Computed values

GFN1-xTB (tight binding) run on titanium mononitride (TiN), biaxially strained by -2.4% in the (111) plane finished: volume per atom = 8.9 Å3/atom; vs measured: unstrained TiN (Fm-3m): volume 9.51 Å³/atom (diffraction)
PBEsol+DMFT run on Nb2VRh (P4/mmm, no. 123) finished: calculated energy band gap = 0.00 eV